First-principles data

formula; space group; system; method; remark; result; experiment
rhombohedral ZrTaNb2N4; R-3m; -; GGA-PBEsol; -; density of states within about 0.2 eV of the Fermi level 0.392 states/eV per atom; -
orthorhombic GaBO2S; Ima2; -; AM05; -; hole mass (harmonic mean over directions) 3.178 m_e; -
Cd2Hg2S3Se; P3m1; +2% biaxial strain in the (10-10) plane; PET-OMat-S (machine-learned potential); without LO-TO splitting; highest zone-center phonon 262 cm-1; -
Ta; Im-3m; -; PET-OMat-S (machine-learned potential); -; bulk modulus 187 GPa; bulk modulus = 193 GPa
δ-GaSe; P63mc; -; rev-vdW-DF2; -; volume 25.0 Å³/atom; volume = 24.41 Å³/atom (diffraction)
orthorhombic CuZn2O3; Imm2; -; PW91; doubtful: it includes the strain energy of another functional's geometry; formation energy -1.22 eV/atom; -
trigonal In2CrO6; P-31m; ε_[0001] = +1.5%, uniaxial; GGA-PBEsol; -; "energy relative to the unstrained cell 1.364 meV/atom; uniaxial stress, positive in tension 2.850 GPa"; -
PbBrI; -; ultrathin sheet; PW91; -; hole mass (harmonic mean over directions) 1.332 m_e; -